## tetragonal Ba₄MgTe₅ in I4/mmm
vdW-DF2 results
mean electron effective mass: 0.27 m_e

## GaAl2P2N in Imm2
r2SCAN meta-GGA results
volume: 16.8 Å³/atom

## tetragonal ordered BeS₀.₅Se₀.₅ in P4̄m2
PBEsol on HSE06 bands+SOC results
remark: doubtful
hole mobility at 300 K (in the basal plane): 242.8 cm²/(V s)
hole mobility at 300 K (along c): 198.2 cm²/(V s)
hole mobility at 300 K (along the stress): 242.8 cm²/(V s)
hole mobility at 300 K (across the stress, on average): 220.5 cm²/(V s)

## fergusonite LaNbO₄ in C2/c, under biaxial strain of +2.4% in the (001) plane
HSE06 hybrid DFT results
theoretical smallest direct gap: 5.820 eV
measured: unstrained LaNbO4 (monoclinic fergusonite, C2/c): band gap = 4.35 eV (powder, UV-vis diffuse reflectance)

## cubic CaSiF₆ in Fm3̄m
r2SCAN meta-GGA results
mean electron effective mass: 0.63 m_e

## trigonal NaSrGaF₆ in P312
DFT-LDA results
formation energy: -3.32 eV/atom

## Ti4RhPd in P4/mmm, -1% biaxial strain in the (001) plane
r2SCAN meta-GGA results
lowest optical phonon at the zone centre (negative if imaginary): 102.8 cm⁻¹

## rhombohedral CaTlSeCl in R3m
r²SCAN+rVV10 results
remark: without LO-TO splitting
highest zone-center phonon frequency: 227 cm-1